DFT results

Within HSE06 hybrid DFT, FeSi-type RuSi ((001)-plane biaxial strain: +2.25%) is found to have a calculated minimum direct energy gap of 0.822 eV, an elastic strain energy of 13.56 meV/atom and a mean in-plane stress (negative in compression) of 7.469 GPa. In the lab, unstrained RuSi (P213) shows a band gap of 0.31 eV (activated resistivity).